Simulation summary

| compound | space group | system | method | remark | result | measured |
|---|---|---|---|---|---|---|
| AlB2-type ZrB2 | - | +2% uniaxial strain along [0001], other dimensions held | LDA | - | density of states within about 0.2 eV of the Fermi energy 0.103 states/eV per atom; ΔE vs. the undeformed cell 5.225 meV/atom; uniaxial stress (tension positive) 8.987 GPa | - |
| monoclinic W-Mo-Al-Co compound W2MoAl7Co | Cm, monoclinic | - | PBEsol | - | volume per atom 14.4 Å³ per atom | - |
| tetragonal Zr4HfC4As | I4/mmm, tetragonal | - | r2SCAN | - | E_form -0.92 eV/atom | - |
| Si3GeC4 | Amm2 | at 12 GPa | r²SCAN0 | - | calculated smallest valence-to-conduction band gap at the same k-point 4.571 eV | - |
| TiReS4 | P-3m1 | at 2 GPa | HSE06 | - | max. atomic spin moment ms 0.832 μB | - |
| trigonal WTi2S2Se4 | P3m1, trigonal | - | r²SCAN+D3(BJ) | - | density 5.753 g cm⁻³; mean nearest-neighbor separation 2.505 angstrom; unit-cell edge length a 3.355 angstrom; c 19.53 angstrom; average distance from the W site to its 6 nearest neighbors 2.451 angstrom | - |
| triclinic C34H42N6NiS4 | P-1, triclinic | at 1 GPa | r²SCAN+rVV10 | - | calculated energy band gap 0.58 eV | - |
| triclinic Mg-Y-Zn-Cd compound MgY2Zn2Cd2 | P-1, triclinic | P-1 order with 29% unlike pairs | PET-OMat-S (machine-learned potential) | - | energy per atom referenced to the C2/m atomic arrangement 14.41 meV/atom | - |
| monoclinic Ca2SiO4 | P2_1/m, monoclinic | - | TM | - | calculated smallest valence-to-conduction band gap at the same k-point 4.632 eV | - |
| orthorhombic strontium iron copper oxide (Sr3Fe2CuO8) | Pmmm, orthorhombic | - | optB88-vdW | - | magnetic moment per atom 0.51 Bohr magnetons per atom | - |
| orthorhombic Zr-Ti-V-Bi compound Zr4Ti2VBi | Amm2, orthorhombic | - | MACE-MPA-0 (machine-learned potential) | - | volume per atom 20.6 Å³ per atom | - |
| niobium sulfide (NbS2) | - | two-dimensional (2D) nanosheet | GFN1-xTB (tight binding) | - | density of states within about 0.2 eV of the Fermi energy 1.173 states/eV per atom | - |
| AuGa4Sb | R-3m | - | PBEsol | - | E_form -0.06 eV/atom | - |
| CsRbBr2I4 | R-3m | - | LDA | - | volume per atom 36.3 Å³ per atom | - |
| monoclinic scandium silicide (Sc5Si4) | C2/m, monoclinic | - | r2SCAN | - | volume per atom 18.8 Å³ per atom | - |
| tetragonal Ga2PAs | P4/mmm, tetragonal | - | r2SCAN | - | E_form -0.02 eV/atom | - |
| cubic rubidium radium fluoride (RbRaF6) | Pm-3, cubic | - | r2SCAN | doubtful: the cells may differ in a second way, such as a distortion that only some of them made, so their differences needn't come from the stated change | density of states within about 0.4 eV of the Fermi energy 0.940 states/eV per atom | - |
| Sr3ZrTiRuO9 | Amm2 | - | PBEsol | - | E_form -2.82 eV/atom | - |
| orthorhombic tin telluride (SnTe) | Pnma, orthorhombic | +1% uniaxial strain along [010], other dimensions held | r²SCAN+rVV10 | - | ΔE vs. the undeformed cell 0.603 meV/atom; uniaxial stress (tension positive) 0.618 GPa | - |
| tetragonal niobium chromium molybdenum boride (Nb4CrMoB4) | P4/m, tetragonal | on the lattice of Nb4CrCuB4 | PBEsol | - | calculated energy band gap 0.00 eV | - |
| rhombohedral LiNaGeTeO6 | R3, rhombohedral | -2% biaxial strain in the (0001) plane | evGW0@r²SCAN | - | calculated energy band gap 7.01 eV | - |
| 1T-SiTe2 | P-3m1 | +2.4% uniaxial strain along [1-100], other dimensions held | MN15-L | - | density of states within about 0.2 eV of the Fermi energy 0.345 states/eV per atom; Fermi velocity averaged over the Fermi surface 4.235 10⁵ m/s | - |
| tetragonal V-Au compound VAu3 | I4/mmm, tetragonal | - | mBEEF | not the ground state | magnetic moment per atom 0.64 Bohr magnetons per atom | - |
| Cr4RhPt | F-43m | - | LDA | - | density of states within about 0.2 eV of the Fermi energy 0.943 states/eV per atom | - |
| HfTi3Ge4 | Pmmm | on the lattice of HfTi3Si4 | PBEsol | - | density of states within about 0.2 eV of the Fermi energy 0.476 states/eV per atom | - |
| orthorhombic strontium iridium boride (SrIr2B2) | Fddd, orthorhombic | +1.5% biaxial strain in the (001) plane | OFR2 | - | density of states within about 0.2 eV of the Fermi energy 0.189 states/eV per atom | - |
| monoclinic calcium titanium tin oxide (Ca2Ti2SnO8) | C2/m, monoclinic | - | PBEsol | - | hole conductivity effective mass (directional harmonic mean) 2.433 m_e; G_VRH 43.32 GPa; E_VRH 116.9 GPa; polycrystalline Poisson's ratio ν (Hill average) 0.349; polycrystalline P-wave velocity 6.646 km/s | - |
| InSb | Cmcm | - | PBEsol | - | volume per atom 27.0 Å³ per atom | InSb (F-43m): volume = 34.12 Å³/atom (diffraction) |
| tetragonal Sc-Fe-Ga compound ScFe2Ga4 | I4/mmm, tetragonal | at 8 GPa | MS0 | - | density of states within about 0.2 eV of the Fermi energy 0.338 states/eV per atom; spin polarization near EF 3.20 %; max. atomic spin moment ms 1.742 μB | - |
| Ba2Ga3Al4Ge | P-4m2 | +4.5% biaxial strain in the (001) plane, other dimensions held | r²SCAN+SOC | - | density of states within about 0.2 eV of the Fermi energy 0.263 states/eV per atom; ΔE vs. the undeformed cell 34.18 meV/atom; mean in-plane stress σ∥ (positive = tensile) 4.731 GPa | - |
| AgNiIn2 | P3m1 | - | LDA | - | calculated energy band gap 0.00 eV | - |
| Gd3SbO7 | Cmcm | - | r²SCANh | - | calculated energy band gap 4.02 eV | - |